Q: What does PBE+D3(BJ) give for Sb<sub>4</sub>O<sub>3</sub>S<sub>3</sub> (C2) (remark: without LO-TO splitting)?
A: The highest Γ-point phonon frequency is 572 cm-1.

Q: What does PET-MAD-S 1.6 (machine-learned potential) give for TaNbP2 (P3m1) (remark: without LO-TO splitting)?
A: The highest Γ-point phonon frequency is 444 cm-1.

Q: What does PBE+D3 give for GaSb (uniaxially strained by -0.8% along [001]) (remark: without LO-TO splitting)?
A: The highest Γ-point phonon frequency is 216 cm-1.
Experimentally, GaSb (F-43m) has a highest zone-centre phonon of 226 cm⁻¹ (by Raman scattering, on a bulk sample).

Q: What does SevenNet-0 (machine-learned potential) give for WC-type MoN (-3% (10-10) biaxial strain) (remark: without LO-TO splitting)?
A: The highest Γ-point phonon frequency is 430 cm-1.

Task: estimate the DFT (LDA) result for ZnHg<sub>3</sub>Te<sub>4</sub> (P-4m2) ((001) in-plane biaxial strain of +2.4%, no out-of-plane cell relaxation) (remark: without LO-TO splitting).
Answer: highest Γ-point phonon frequency 166 cm-1

Q: What does PET-MAD-S 1.6 (machine-learned potential) give for PbSi<sub>5</sub>C<sub>3</sub>Ge<sub>3</sub> (P3m1) (remark: without LO-TO splitting)?
A: The highest Γ-point phonon frequency is 852 cm-1.

Task: estimate the PET-OMAD-S (machine-learned potential) result for Ta<sub>2</sub>O<sub>5</sub> (Cmmm) (uniaxially strained by -3% along [100]) (remark: without LO-TO splitting).
Answer: highest Γ-point phonon frequency 840 cm-1

Task: estimate the PET-OMat-S (machine-learned potential) result for CuCoTa<sub>2</sub> (Amm2) (remark: doubtful: it relaxed to a cell whose proportions differ from the given one's by over 8%; without LO-TO splitting).
Answer: highest Γ-point phonon frequency 248 cm-1

Q: What does PET-OMat-S (machine-learned potential) give for MoTiGeSi<sub>3</sub> (Amm2) (remark: without LO-TO splitting)?
A: The highest Γ-point phonon frequency is 340 cm-1.

Task: estimate the r2SCAN+D3(BJ) result for beta-MgCl2 (P-3m1) (remark: without LO-TO splitting).
Answer: highest Γ-point phonon frequency 352 cm-1

Q: What does DFT-PBEsol give for fluorite PrO<sub>2</sub> (P = 4 GPa) (remark: without LO-TO splitting)?
A: The highest Γ-point phonon frequency is 449 cm-1.

Q: What does SevenNet-0 (machine-learned potential) give for ZnTe (-1.2% (001) biaxial strain) (remark: without LO-TO splitting)?
A: The highest Γ-point phonon frequency is 159 cm-1.
In the lab, unstrained ZnTe (zinc blende, F-43m) shows a highest zone-centre phonon of 177 cm⁻¹ (single crystal, 300 K, off-resonance Raman).

Q: What does DFT-PBE give for VRbCl<sub>3</sub> (P6<sub>3</sub>/mmc) (+0.75% (0001) biaxial strain) (remark: doubtful: the run may have ended in a false, metastable or unconverged electronic or spin state; without LO-TO splitting)?
A: The highest Γ-point phonon frequency is 265 cm-1.

Task: estimate the MACE-MPA-0 (machine-learned potential) result for Al<sub>9</sub>VTa<sub>2</sub> (Fmmm) (remark: without LO-TO splitting).
Answer: highest Γ-point phonon frequency 379 cm-1

Q: What does DFT-PBE give for Zn<sub>2</sub>SeTe (P3m1) (remark: without LO-TO splitting)?
A: The highest Γ-point phonon frequency is 197 cm-1.

Q: What does revPBE give for cubic perovskite NbKO<sub>3</sub> (lattice parameters set to AgNbO<sub>3</sub> values) (remark: without LO-TO splitting)?
A: The highest Γ-point phonon frequency is 476 cm-1.
Experimentally, unstrained NbKO3 (cubic, Pm-3m) has a highest zone-centre phonon of 826 cm⁻¹ (710 K, LO3 mode, IR reflectance).